Q: What does HSE06 give for ZnAgLiGeO4 [Pc]?
A: The calculated smallest direct band-gap energy Eg,dir is 3.07 eV and the calculated band-gap energy (incl. SOC) is 2.60 eV.

Q: What does HSE06 give for MgCu2GeSe4 [I-4]?
A: The calculated smallest direct band-gap energy Eg,dir is 1.27 eV.

Q: What does HSE06 give for vanadium(IV) oxide [Pbca]?
A: The calculated smallest direct band-gap energy Eg,dir is 1.72 eV.

Task: estimate the HSE06 result for Ta4K6O13 [P4/mmm].
Answer: calculated smallest direct band-gap energy Eg,dir 1.85 eV, calculated band-gap energy (incl. SOC) 1.17 eV, mass density 5.81 g cm⁻³ and E_hull (compound itself excluded from the hull) 73 meV/atom

Task: estimate the HSE06 result for ordered SnSe0.75S1.25 [R3m].
Answer: calculated smallest direct band-gap energy Eg,dir 1.40 eV
In experiments on SnSe0.75S1.25 (alloy, P-3m1), the optical gap is 1.71 eV (300 K, piezoreflectance).

Q: What does HSE06 give for GaPd2NaSe4 [Pmmn]?
A: The calculated smallest direct band-gap energy Eg,dir is 1.44 eV, the calculated band-gap energy (incl. SOC) is 1.18 eV, the mass density is 5.78 g cm⁻³ and the E_hull (compound itself excluded from the hull) is 54 meV/atom.

Task: estimate the HSE06 result for Cs2LiAlAs2 [Ibam].
Answer: calculated smallest direct band-gap energy Eg,dir 2.26 eV and calculated band-gap energy (incl. SOC) 2.13 eV

Task: estimate the HSE06 result for AZTS [Pc].
Answer: calculated smallest direct band-gap energy Eg,dir 1.77 eV and calculated band-gap energy (incl. SOC) 1.76 eV